{"formula": "Au1 Bi1 Nb2 O6", "sg": "Pmm2, No. 25", "case": "biaxially strained by -4.5% in the (100) plane, cell otherwise fixed", "xc": "DFT-PBEsol", "average nearest-neighbour interatomic distance [Å]": 2.028, "shortest Au–X distance (X in the first shell) [Å]": 2.587, "maximum first-shell bond length around gold [Å]": 3.199}
{"formula": "CdI2-type HfS₂", "xc": "CHGNet 0.3.0+D3(BJ) (machine-learned potential)", "remark": "without LO-TO splitting", "ω_max(Γ) [cm-1]": 303, "observed": "highest zone-centre phonon = 337.4 cm⁻¹ (1T, single crystal, 300 K, Raman scattering)"}
{"formula": "ordered Si₀.₅Ge₀.₅", "sg": "Ama2, No. 40", "case": "+2% uniaxial deformation along [010], cell otherwise fixed", "xc": "MACE-MPA-0 (machine-learned potential)", "remark": "without LO-TO splitting", "ω_max(Γ) [cm-1]": 384, "observed": "Si0.5Ge0.5 (diamond-type random alloy, Fd-3m): highest zone-centre phonon = 490 cm⁻¹ (film, 300 K, Raman scattering)"}
{"formula": "Ta1 W1", "sg": "Cmmm, No. 65", "xc": "DFT (LDA)", "V/N [Å3/atom]": 16.1}
{"formula": "ordered In₀.₂₅Al₀.₇₅N", "sg": "Cm, No. 8", "xc": "PET-MAD-S 1.6 (machine-learned potential)", "formation energy per atom [eV per atom]": -1.19}
{"formula": "Co1 O1 Pd1 S1", "sg": "R3m, No. 160", "case": "(11-20) plane strained biaxially by -1%", "xc": "DFT-PBEsol", "strain component in the direction normal to (11-20) [%]": 1.096}
{"formula": "Al1 Cu1 Pt1 Rh1", "sg": "F-43m, No. 216", "case": "at p = 6 GPa", "xc": "DFT-r2SCAN", "N(E) within ~0.2 eV of E_F [states/eV per atom]": 0.574, "average Fermi velocity [10⁵ m/s]": 4.583}
{"formula": "Fe2 Ni1 Pt1", "sg": "Pmmm, No. 47", "xc": "EAM (force field)", "remark": "without LO-TO splitting", "ω_max(Γ) [cm-1]": 280}
{"formula": "layered perovskite Sr₂MoO₄", "xc": "DFT-PBE", "N(E) within ~0.4 eV of E_F [states/eV per atom]": 0.351}
{"formula": "K1 La1 O6 Ti1 Zr1", "sg": "P2/m, No. 10", "xc": "DFT-PBE", "density [g/cm^3]": 5.163, "average nearest-neighbour interatomic distance [Å]": 2.135, "a-axis lattice constant [Å]": 5.620, "cell parameter along the b axis [Å]": 4.067, "unit-cell parameter c [Å]": 5.812, "conventional unit-cell parameter β [degrees]": 90.42}
{"formula": "RbPbI2Br", "sg": "Pmmm", "case": "at 8 GPa", "xc": "DFT-HSE06", "computed minimum vertical band gap [eV]": 1.810}
{"formula": "tetragonal PbTiO₃", "case": "(001) plane strained biaxially by +1.6%", "xc": "PET-MAD-S 1.6 (machine-learned potential)", "V/N [Å3/atom]": 12.9, "observed": "unstrained PbTiO3 (P4mm): volume = 12.67 Å³/atom (158 K, diffraction)"}